crystal	symmetry	case	functional	remark	result	expt.
BaZn2Bi2	I4/mmm	neutral bismuth vacancy, 25-atom cell	DFT-r2SCAN	-	average outward relaxation of the first-neighbor shell around the defect 0.059 Å; displacement d_max of the most displaced host atom 0.167 Å	-
CuSO3	C2/m	-	PBEsol+DMFT	-	largest lasting magnetic moment of any d shell in the paramagnetic regime 0.851 μB; largest unscreened (instantaneous) d-shell local moment 0.939 μB	-
BaCaCdPAs	Cmc21	(010) surface, 8.6 Å film	HSE12s	doubtful: it includes the strain energy of another functional's geometry	surface energy γ 0.72 J/m2	-
Mg2BiN	R-3m	neutral native bismuth interstitial, 28-atom cell, from the pure elements	DFT-r2SCAN	-	E_f 5.71 eV	-
Ni2AgSn (100)	Ama2	4.4 Å film	DFT (LDA)	doubtful: it includes the strain energy of another functional's geometry	surface energy γ 1.28 J/m2	-
BaPdSi3 (100)	I4mm	4.4 Å film	DFT-HSE06	-	DOS near EF (about ±0.2 eV) 0.425 states/eV per atom	-
In5Ga2P5As2	Cm	-	DFT-r2SCAN	-	a 7.147 Å; b-axis length 4.127 Å; lattice constant c 23.77 Å	-
AlB2-type scandium diboride	P6/mmm	substitutional strontium on the scandium site, 1 in 8	r2SCAN+SOC	-	substitution energy E_sub 4.85 eV	-
calcium pyrotantalate	C2/m	substitutional niobium on the tantalum site, 1 in 6	DFT-r2SCAN	-	substitution energy E_sub 0.54 eV	-
Mg3Y3Au2Cu	P-62m	(10-10) surface, 19.6 Å film	PET-OMAD-S (machine-learned potential)	-	surface energy γ 1.17 J/m2	-
SrGaF5	C2/c	-	DFT (LDA)	-	theoretical VBM–CBM gap 5.52 eV	-
USiS (100)	P4/nmm	3.7 Å film	DFT (LDA)	-	DOS near EF (about ±0.2 eV) 1.896 states/eV per atom; DOS spin polarization near EF 75.18 %; maximum local spin moment 1.915 μB	-
tetragonal barium peroxide	I4/mmm	substitutional zirconium on the barium site, 1 in 16	WC	doubtful: it includes the strain energy of another functional's geometry	substitution energy E_sub -1.68 eV	-
LaRuRhAs2	I-4m2	neutral rhodium antisite on the lanthanum site, 25-atom cell, from the pure elements	PET-MAD-S 1.6 (machine-learned potential)	-	E_f 3.67 eV	-
BaMgAuGa2 (100)	Imm2	8.9 Å film	r2SCAN+SOC	-	electron work function 3.45 eV	-
Co2GaGe2 (0001)	P-3m1	14.1 Å film	DFT-r2SCAN	-	DOS near EF (about ±0.2 eV) 0.394 states/eV per atom	-
Zr6AuBi2	P31m	Sc substituting for Zr (11-fold site), 1 in 18	r2SCAN+SOC	-	DOS near EF (about ±0.4 eV) 0.680 states/eV per atom	-
M-gadolinium niobate	-	-	r2SCANh	-	theoretical largest eigenvalue gap in the neighborhood of the Fermi level 4.916 eV; theoretical electronic gap between occupied and empty levels 4.916 eV; maximum local spin moment 6.950 μB	band gap 4.93 eV (monoclinic fergusonite, powder, UV-vis diffuse reflectance)
Sc2Te	-	(100) film, about 8 Å thick, with Al for the outermost Sc	vdW-DF3-opt1	-	electron work function 3.69 eV	-
Sc3Zn4Sn2	P-62m	-	DFT (LDA)	-	theoretical VBM–CBM gap 0.00 eV	-
CoNiTe4	C2/m	-	PBEsol+DMFT	-	largest lasting magnetic moment of any d shell in the paramagnetic regime 0.068 μB; largest unscreened (instantaneous) d-shell local moment 1.314 μB; mass enhancement factor 1.129	-
YCu11Zn	P-1	neutral boron interstitial, 26-atom cell	SOGGA	-	DOS near EF (about ±0.4 eV) 0.412 states/eV per atom	-
Ti3Sn2N5	C2/m	-	DFT-r2SCAN	-	DOS near EF (about ±0.2 eV) 0.415 states/eV per atom	-
Zr2RuGa8	P4/mmm	neutral zirconium vacancy, 44-atom cell, from the pure elements	DFT-HSE06	doubtful: it includes the strain energy of another functional's geometry	E_f 2.07 eV	-
Ta8Co3NiAl12	R-3m	-	DFT-r2SCAN	-	density 9.544 g/cm³; average nearest-neighbor distance 2.588 Å; a 10.13 Å; lattice constant c 11.78 Å; average distance between Ni and its 6 nearest neighbours 2.457 Å; average distance between Co and its 6 nearest neighbours 2.445 Å	-
YTiNbIr2	I-4m2	(100) surface, 6.5 Å film	MS-PBEl	-	electron work function 3.99 eV	-
nickel nitride	P6322	-	PET-OMat-S (machine-learned potential)	-	cell volume per atom 9.8 Å³/atom	-
Sc3IrGa2Al3 (10-10)	P-62m	17.2 Å film	DFT-r2SCAN	-	average nearest-neighbor distance 2.644 Å; extent of the slab's atomic coordinates along the surface normal 16.06 Å; shortest interatomic distance 2.574 Å	-
NbRuNiAl	I-4m2	neutral aluminum vacancy, 32-atom cell, from the pure elements	DFT-HSE06	doubtful: it includes the strain energy of another functional's geometry	E_f 3.52 eV	-
Ti3Mo2Ni	P4/mmm	-	DFT-r2SCAN	-	heat of formation -0.18 eV/atom	-
Sc4ZnSeS2	P2/m	-	DFT-PBEsol	-	DOS near EF (about ±0.4 eV) 0.528 states/eV per atom	-
Cs5AuAsP	R3m	-	mBJ	-	CBM effective mass 0.49 m0	-